DFT results

DFT-LDA predicts that a neutral O-site vacancy (next to 1 Bi and 2 Cu) in Bi5Cu2O12 (C2/m) (supercell size: 38 atoms, reference: pure elements) (remark: doubtful: it includes the strain energy of another functional's geometry) has a formation energy of 0.05 eV.
WC predicts that Nb2MoWO10 (P-4m2) has a V/N of 13.9 A^3/atom.
PET-OMat-S (machine-learned potential) predicts that a neutral Fe-on-Pt antisite in Fe2Co2Pt (R3m) (35-atom cell, from the pure elements) has a formation energy of -0.06 eV.
GGA-PBEsol predicts that neutral Au on the Pd site (site 3 of 3) in AuPd5 (C2/m) (supercell of 36 atoms) has a density of electronic states g(E) within roughly 0.4 eV on either side of the Fermi level of 1.501 states/eV per atom.
AM05 predicts that HfTiCu (I4mm) has a density of electronic states g(E) within roughly 0.2 eV on either side of the Fermi level of 0.599 states/eV per atom and a Fermi-surface average of vF of 3.331 10⁵ m/s.
HSE03 gives a (010)-oriented CdCu2GeS3Se surface (Cm) (film thickness 7.8 Å) a CBM depth below vacuum of 4.12 eV.
SevenNet-l3i5 (machine-learned potential) gives PtTiY (P-62m) an E_form of -0.86 eV per atom.
PET-MAD-S 1.6 (machine-learned potential) predicts that Ga2Pt3ZnZr3 (Amm2) has a Hill shear modulus of 58.36 GPa, a Young's modulus E in the Hill approximation of 155.9 GPa, a largest normal-mode wavenumber at the simulation cell's Brillouin-zone center of 228.5 cm^-1, a Poisson's ratio νH in the Hill approximation of 0.336, a vL (polycrystal) of 4.588 km/s and a polycrystalline shear wave velocity of 2.283 km/s.
GGA-PBEsol gives a (100)-oriented Co2Ge2Pd surface (P4/mbm) (film thickness 13.6 Å) a work function Φ of 4.85 eV.
MGGAC predicts that a (11-20)-oriented CNTaW surface (P-6m2) (film thickness 7.3 Å) has a work function Φ of 4.74 eV.
HSE gives BaCeI4 (C2/c) a largest local spin magnetic moment μ_spin of 1.131 μB.
r²SCAN gives a (11-20)-oriented CdSe3TeZn3 surface (P3m1) (film thickness 10.3 Å) a CBM depth below vacuum of 3.71 eV.
GGA-PBEsol gives a neutral As vacancy in InAl3As2Sb2 (Cmm2) (32-atom cell) (remark: doubtful: the moment doesn't fit the electron count, so bands are partly filled on this k-mesh) a net magnetic moment of the simulation cell (spin only) of 0.552 μB and a largest local spin magnetic moment μ_spin of 0.047 μB.
mBEEF gives a (11-20)-oriented CdS2Se3Zn4 surface (R3m) (film thickness 4.0 Å) a CBM depth below vacuum of 3.47 eV.
GGA-PBEsol gives the (001) surface of LaTaO4 (I41/a) (11.5 Å film) a surface energy per unit area of 0.76 J/m2.
MGGAC predicts that NiCl2 (P63mc) has a largest local spin magnetic moment μ_spin of 1.640 μB. In the lab, NiCl2 (R-3m) shows an ordered moment of 2.11 μB (for Ni).
HSE predicts that a neutral I-site vacancy in HIOPb (C2/m) (supercell of 32 atoms) has a calculated maximum gap around the Fermi energy of 2.620 eV and a calculated HOMO-LUMO gap of 0.000 eV.
GGA-PBEsol predicts that CN4Y5 (R-3m) has a lowest optical phonon frequency at Γ (imaginary shown as negative) of 90.12 cm^-1.
MGGAC gives a freestanding sheet of MoS3SeV (remark: doubtful) a work function Φ of 6.30 eV.
r²SCAN+D3(BJ)-ATM gives Sn3Ge3Si2 (Pm) a density of electronic states g(E) within roughly 0.4 eV on either side of the Fermi level of 0.043 states/eV per atom.
HSE predicts that a (0001)-oriented Au2Mg4Pd surface (R-3m) (film thickness 14.6 Å) has a calculated energy gap of 0.00 eV.
SevenNet-l3i5 (machine-learned potential) predicts that Mg2Al4Ti2SO11 (P1) (close pair) (remark: doubtful: the cells may differ in a second way, such as a distortion that only some of them made, so their differences needn't come from the stated change) has a pair binding energy (negative = bound) of -0.419 eV.
r²SCAN gives Al on the Cd site (next to 1 S, 2 Se and 1 Te) in Cd6SSe4Te (P1) (1 of 18 replaced) a unit-cell edge length a of 6.149 Å, a unit-cell parameter b of 7.542 Å, a lattice constant c of 8.714 Å, an average bond length at the dopant site (4 nearest neighbors) of 2.450 Å and a relative change in volume per atom of -0.211 %.
PBEsol+DMFT gives a (100)-oriented orthorhombic perovskite NbO3Sr surface (film thickness 5.7 Å) a maximum long-time d-shell magnetic moment in the paramagnetic phase of 0.297 μB, an instantaneous d-shell moment (maximum over sites) of 1.484 μB and a QP mass enhancement of 1.356.